DFT results

Calculations on O<sub>2</sub>PbF<sub>5</sub> [P-1] with r2SCAN+rVV10 yield a principal EFG component V<sub>zz</sub> at the Pb site of 31.2 ×10²¹ V/m², an EFG asymmetry parameter η at the Pb site of 0.35, a principal EFG component V<sub>zz</sub> at the O site of -16.1 ×10²¹ V/m², an EFG asymmetry parameter η at the O site of 0.29, an O quadrupolar coupling constant C<sub>Q</sub> (absolute value) of 9.97 MHz and a max. NQR freq. (O) of 2.94 MHz. With r2SCAN, we obtain for NiB [I4<sub>1</sub>/amd] an optical absorption per unit volume of a small spherical particle in water between 400 and 700 nm of 17 μm²/μm³ and an optical absorption per unit volume of a small spherical particle in water between 700 and 1350 nm of 6.4 μm²/μm³. Calculations on AgScY<sub>2</sub>N [P4/mmm] with r2SCAN yield a principal EFG component V<sub>zz</sub> at the Ag site of 9.72 ×10²¹ V/m², an EFG asymmetry parameter η at the Ag site of 0.00, a principal EFG component V<sub>zz</sub> at the N site of -1.87 ×10²¹ V/m², an EFG asymmetry parameter η at the N site of 0.00, a N quadrupolar coupling constant C<sub>Q</sub> (absolute value) of 0.925 MHz and a max. NQR freq. (N) of 0.694 MHz. Calculations on TlEr [Pm-3m] with r2SCAN yield an unscreened free-carrier plasma energy ħω_p of 4.87 eV, a lowest plasmon energy of 11.26 eV, a −ε<sub>1</sub>/ε<sub>2</sub> at 633 nm of 0.20, an absorptance averaged over the solar spectrum in the opaque limit of 36 %, a T<sub>vis</sub> of a 10 nm film of 18 % and an average interband ε₂ between 800 and 2500 nm of 36. Calculations on Gd2Co7-type Ni<sub>7</sub>La<sub>2</sub> with r2SCAN yield a cell volume per atom of 14.7 Å³/atom. Experiment gives Ni7La2 (P63/mmc) a volume of 15.21 Å³/atom (diffraction). Calculations on BeRb<sub>2</sub>Cs<sub>2</sub>Sb<sub>2</sub> [R-3m] with HSE06 yield a computed smallest valence-to-conduction band separation at the same k-point of 1.93 eV, a computed band gap with SOC of 1.76 eV and a computed minimum vertical band gap in the presence of SOC of 1.76 eV. With HSE06, we obtain for EuClF [P4/nmm] a computed smallest valence-to-conduction band separation at the same k-point of 3.08 eV. With r2SCAN, we obtain for Na2Ca3PbO6 [C2/m] an energy above the hull (EAH) of 25 meV atom⁻¹, a cohesive energy E<sub>c</sub> of 4.69 eV/atom, a mass density of 4.89 g/cm^3 and a heat of formation with spin-orbit effects included of -2.311 eV/atom. Calculations on Zn<sub>2</sub>PbRb<sub>3</sub>F<sub>9</sub> [P-3m1] with r2SCAN yield a conduction-band effective mass parallel to the ab plane of 0.51 m0 and an electron effective mass m<sub>e</sub>* along the c direction of 0.59 m0. Calculations on Sb<sub>4</sub>P<sub>6</sub>Se<sub>18</sub> [P2<sub>1</sub>/c] with r2SCAN+rVV10 yield a computed minimum vertical band gap in the presence of SOC of 1.62 eV. Calculations on Mg3PdO2(BO3)2 [C2/m] with r2SCAN yield a conduction-band effective mass of 13.00 m0. Calculations on CeAcB<sub>2</sub>O<sub>6</sub> [C2/c] with r2SCAN+U yield an effective electron mass at 5° to the c direction of 10 m0, a m<sub>e</sub>* (5° from a*) of 29 m0 and an electron effective mass along b of 34 m0.